BiMg2ScO6 (R3) / GW (G0W0 from r2SCAN) / calculated smallest valence-to-conduction band separation at the same k-point: 4.14 eV / renormalisation factor Z at the valence-band maximum: 0.74 / quasiparticle renormalization factor Z at the CBM: 0.79 / calculated fundamental gap including spin–orbit effects: 4.05 eV / calculated minimum direct band gap with spin-orbit coupling: 4.16 eV
Na2Mg2BiP (P4mm) / HSE06 hybrid DFT / calculated smallest valence-to-conduction band separation at the same k-point: 0.98 eV / calculated fundamental gap including spin–orbit effects: 0.52 eV / calculated minimum direct band gap with spin-orbit coupling: 0.52 eV
Ba2MgP2 (Cmc21) / GW (G0W0 from r2SCAN) / calculated smallest valence-to-conduction band separation at the same k-point: 2.00 eV / renormalisation factor Z at the valence-band maximum: 0.75 / quasiparticle renormalization factor Z at the CBM: 0.78 / calculated fundamental gap including spin–orbit effects: 1.78 eV / calculated minimum direct band gap with spin-orbit coupling: 1.99 eV
3R-molybdenum ditelluride (R3m) / HSE06 hybrid DFT / calculated smallest valence-to-conduction band separation at the same k-point: 1.48 eV / calculated fundamental gap including spin–orbit effects: 1.19 eV / calculated minimum direct band gap with spin-orbit coupling: 1.26 eV; vs observed: MoTe2 (2H, P63/mmc): band gap 0.88 eV (300 K, infrared measurement at ambient conditions); MoTe2 (P63/mmc): smallest direct gap 1.06 eV (spectroscopic ellipsometry)
Li2SrZnF6 (R3) / HSE06 hybrid DFT / calculated smallest valence-to-conduction band separation at the same k-point: 7.92 eV / calculated fundamental gap including spin–orbit effects: 7.85 eV
FeAm3O6 (Cmc21) / HSE06 hybrid DFT / calculated smallest valence-to-conduction band separation at the same k-point: 2.16 eV
K3La3USe8 (R-3m) / HSE06 hybrid DFT / calculated smallest valence-to-conduction band separation at the same k-point: 2.72 eV
Na2Pb3PuSe6 (C2/m) / r2SCAN+rVV10 / calculated smallest valence-to-conduction band separation at the same k-point: 0.49 eV
RbKNa2Se2 (P4mm) / HSE06 hybrid DFT / calculated smallest valence-to-conduction band separation at the same k-point: 3.03 eV / calculated fundamental gap including spin–orbit effects: 2.86 eV / calculated minimum direct band gap with spin-orbit coupling: 2.91 eV
Ba2AgScO4 (P4/mmm) / HSE06 hybrid DFT / calculated smallest valence-to-conduction band separation at the same k-point: 3.31 eV / calculated fundamental gap including spin–orbit effects: 3.12 eV
Y3Sc2Al3O12 garnet / HSE06 hybrid DFT / calculated smallest valence-to-conduction band separation at the same k-point: 6.11 eV / calculated fundamental gap including spin–orbit effects: 6.11 eV; vs observed: band gap 6.0 eV (garnet, 298 K)
RbAlTi2O6 (C2/c) / HSE06 hybrid DFT / calculated smallest valence-to-conduction band separation at the same k-point: 4.90 eV / calculated fundamental gap including spin–orbit effects: 4.86 eV
NbVS4 (Pm) / HSE06 hybrid DFT / calculated smallest valence-to-conduction band separation at the same k-point: 1.04 eV
FrAl2F7 (P2/m) / HSE06 hybrid DFT / calculated smallest valence-to-conduction band separation at the same k-point: 8.93 eV / calculated fundamental gap including spin–orbit effects: 8.52 eV / calculated minimum direct band gap with spin-orbit coupling: 8.52 eV
C14H18N4O4 (P21/c) / r2SCAN+rVV10 / calculated smallest valence-to-conduction band separation at the same k-point: 3.86 eV
Sr2Zn2AsP2 (C2/m) / HSE06 hybrid DFT / calculated smallest valence-to-conduction band separation at the same k-point: 0.70 eV / calculated fundamental gap including spin–orbit effects: 0.63 eV